First-principles data

B3PW91 predicts that Ca₃PbF₈ in #221 ((001)-plane biaxial strain: +1.6%, cell clamped out of plane) has a calculated direct band gap of 7.401 eV. LDA gives In2Te5 in I4/m (-4.5% biaxial strain in the (001) plane) (remark: without LO-TO splitting) a highest phonon wavenumber at q = 0 (without LO–TO splitting) of 197 cm⁻¹. r2SCAN gives SrGaAlTe₄ in #125 an enthalpy of formation of -0.96 eV/atom. PBEsol predicts that HfGe₂ in #70 has an enthalpy of formation of -0.54 eV/atom. LDA gives Mg₂ZnO₃ in #71 (shear strain of +3.6% between the [010] and [100] directions) a strain energy E_s of 4.818 meV per atom and a shear stress of 4.709 GPa. PBEsol predicts that ScGaAl₂N₄ in #111 has an electron band mass of 0.31 m0. HSE06+BSE gives KAuI₂ in #194 a binding energy E_bind of the lowest momentum-direct exciton of 1.439 eV and a refractive index at 589 nm including excitonic effects of 1.947. PBEsol predicts that MgCu3B in Pm-3m has an enthalpy of formation of 0.05 eV/atom. MACE-MPA-0 (machine-learned potential) predicts that TaRhNiMn in I-4m2 (remark: not the ground state) has an average volume per atom of 14.0 Å3/atom. PET-OMAD-S (machine-learned potential) predicts that BaInSiH in P3m1 has a bulk elastic modulus of 46 GPa. r2SCAN gives Al₅C₃N in #186 (+3% (10-10) biaxial strain) (remark: without LO-TO splitting) a highest phonon wavenumber at q = 0 (without LO–TO splitting) of 826 cm⁻¹. When unstrained Al5C3N (P63mc) is measured, the highest zone-centre phonon is 855 cm⁻¹ (powder, Raman backscattering). HSE06 gives Sc₂InN₃ in #164 ((0001)-plane biaxial strain: -3.6%, cell clamped out of plane) a calculated electronic band gap of 1.88 eV. r2SCAN predicts that Ba2TeH2 in I4/mmm has a lattice constant a of 4.404 Å, a unit-cell edge length c of 13.93 Å, a density of 4.971 g cm⁻³, a mean nearest-neighbor separation of 2.873 Å and a mean interatomic distance between tellurium and its 20 nearest neighbouring atoms of 4.003 Å. PBEsol gives InGaAlP₂As in #8 (remark: doubtful) a static relative permittivity of 13.3. r2SCAN+rVV10 predicts that GeS in #156 (+2% (0001) biaxial strain) has an average volume per atom of 24.0 Å3/atom. Experimentally, unstrained GeS (Pnma) has a volume of 20.54 Å³/atom (diffraction). PET-OMAD-S (machine-learned potential) predicts that Li6YLuAs4 in C2/m has an enthalpy of formation of -0.96 eV/atom.